Calculated properties

HSE06 gives La4Ti3O12 in R-3, #148 (biaxially strained by +0.8% in the (0001) plane) a computed Eg (direct) of 4.462 eV. In experiments on unstrained La4Ti3O12 (R-3), the band gap is 3.95 eV (powder, diffuse reflectance onset). HSE06 predicts that LiICl2 in P6_3/mmc, #194 (at 0.5 GPa) has a computed Eg (direct) of 2.007 eV, a hole conductivity effective mass (directional harmonic mean) of 0.901 m_0 and a median optical transition energy of 9.057 eV. HSE06 predicts that CdAl4Sb4Se in R3m, #160 has a computed Eg (direct) of 1.515 eV. TM gives Cs2SnF2Br2Cl2 in Fmmm (on the lattice of Cs2GeF2Br2Cl2) a computed Eg (direct) of 3.104 eV. HSE06+D3 gives Ar in R-3m, #166 (at 2 GPa) a computed Eg (direct) of 10.60 eV and an enthalpy difference with respect to bcc of -6.340 meV per atom. When Ar (Fm-3m) at ambient pressure is measured, the band gap is 14.2 eV (exciton series limit in absorption and reflection). rSCAN gives BaBiCuTe3 in Cmcm, #63 (keeping the BaYCuTe3 lattice) a computed Eg (direct) of 1.148 eV. LAK predicts that a sheet of AgF (+1% biaxial strain in its plane) has a computed Eg (direct) of 2.101 eV. HSE06 predicts that Zn3STe2 in Imm2, #44 has a computed Eg (direct) of 2.117 eV. rVV10 gives C4H8N3O4P in P1, #1 (at 1.5 GPa) a computed Eg (direct) of 3.251 eV. PBE0 gives greenockite (CdS) a computed Eg (direct) of 2.844 eV. When it is measured, the band gap is 2.45 eV (298 K). r²SCAN0 gives ordered Mg0.4Hg0.2Zn0.4Te in I-4m2, #119 a computed Eg (direct) of 2.813 eV. BEEF-vdW gives Cs2KBiBr6 in Fm-3m, #225 a computed Eg (direct) of 3.502 eV.